DFT results

According to GGA-PBEsol, TiSn3O8 (space group C222) has a volume of 13.2 Å³ per atom. According to GGA-PBEsol, KLiSe (space group P4/nmm) has a lowest optical phonon at the zone centre (negative if imaginary) of 91.70 cm⁻¹, a mean lattice thermal conductivity at 300 K of 3.633 W/(m K), a lattice thermal conductivity across the c axis at 300 K of 4.359 W/(m K), a lattice thermal conductivity along the c axis at 300 K of 2.182 W/(m K) and a mean lattice thermal conductivity at 300 K with a single isotope of each element of 3.844 W/(m K). At the r²SCAN level, Cs2CoS2F (space group P-3m1) shows a lowest optical phonon at the zone centre (negative if imaginary) of 49.84 cm⁻¹, a mean electronic relative permittivity of 6.890 and a long-wavelength refractive index (mean over directions) of 2.625. At the GW (G0W0@HSE06) level, ScInN2 (space group R3m) (+1.5% uniaxial strain along [0001], other dimensions held) shows a calculated band gap of 2.31 eV. At the GGA-PBEsol level, ZnSeF (space group C2) ((001)-plane biaxial strain: +0.8%) shows a lowest optical phonon at the zone centre (negative if imaginary) of 45.92 cm⁻¹. According to MACE-MPA-0 (machine-learned potential), ZrNi2P2 (space group I4/mmm) (remark: without LO-TO splitting) has a highest zone-center phonon of 418 cm⁻¹. At the LDA level, ordered ZnS0.8Se0.2 (space group R3m) shows a formation energy of -0.89 eV per atom. According to r²SCAN, K4Cu4SeS3 (space group Imm2) (-1.2% biaxial strain in the (010) plane) (remark: without LO-TO splitting) has a highest zone-center phonon of 333 cm⁻¹. According to N12, TaSi2C3 (space group P3m1) (uniaxial strain ∥ [0001]: -1%) has a volume of 11.2 Å³ per atom. According to r²SCAN, ordered K0.5Li2.5H2At (space group C222) has a density of 3.916 g/cm³, a mean distance to the nearest neighbour of 2.275 Å, a lattice constant a of 6.116 Å, a lattice constant b of 11.08 Å, a lattice constant c of 6.231 Å and a mean distance from the K site to its 4 nearest neighbours of 2.593 Å. According to GGA-PBEsol, ferroelectric orthorhombic hafnium oxide has a volume of 11.0 Å³ per atom. When HfO2 (P21/c) is measured, the volume is 11.53 Å³/atom (diffraction). According to r2SCAN+D3(BJ), K2NaRhI4Br2 (space group C2/m) has a lowest optical phonon at the zone centre (negative if imaginary) of -31.81 cm⁻¹, a mean electronic relative permittivity of 3.989 and a long-wavelength refractive index (mean over directions) of 1.997. According to GGA-PBEsol, full-Heusler NbFe2Al (space group Fm-3m) ((110)-plane biaxial strain: +1%) has an energy relative to the unstrained cell of 3.165 meV/atom and a mean in-plane stress, positive in tension of 4.340 GPa. At the r²SCAN level, Si2CGe (space group Fmm2) shows a density of states within about 0.4 eV of the Fermi level of 0.055 states/eV per atom. At the r²SCAN level, SrVO2 (space group R-3m) (remark: not the ground state) shows a volume of 13.0 Å³ per atom. According to GGA-PBEsol, La2AsTe (space group R-3m) ((11-20)-plane biaxial strain: +0.5%) (remark: without LO-TO splitting) has a highest zone-center phonon of 173 cm⁻¹. At the HSE06 level, Sn2PbSi (space group C2/m) shows a calculated band gap of 0.00 eV. According to revTPSS, SrLaCu2Sb2 (space group P-3m1) has a volume of 24.9 Å³ per atom. At the HSE06 level, MgCu2GeTe4 (space group I-42m) (pressurized to 4 GPa) shows a calculated smallest direct gap of 1.170 eV. At the r²SCAN level, Ta3MoAu2 (space group Amm2) shows a volume of 17.2 Å³ per atom. According to r²SCAN, TaPt2 (space group Immm) has a volume of 15.8 Å³ per atom. When TaPt2 (Cmcm) is measured, the volume is 15.90 Å³/atom (diffraction). According to HSE06, GaAsO4 (space group I-4) (on the lattice of AlAsO4) has a calculated band gap of 5.66 eV. According to r²SCAN, Mg2AuSn (space group P4/mmm) has a calculated band gap of 0.00 eV. At the HSE06 level, LaInSe2 (space group Amm2) (constrained to the LaInTe2 lattice) shows a calculated smallest direct gap of 0.556 eV.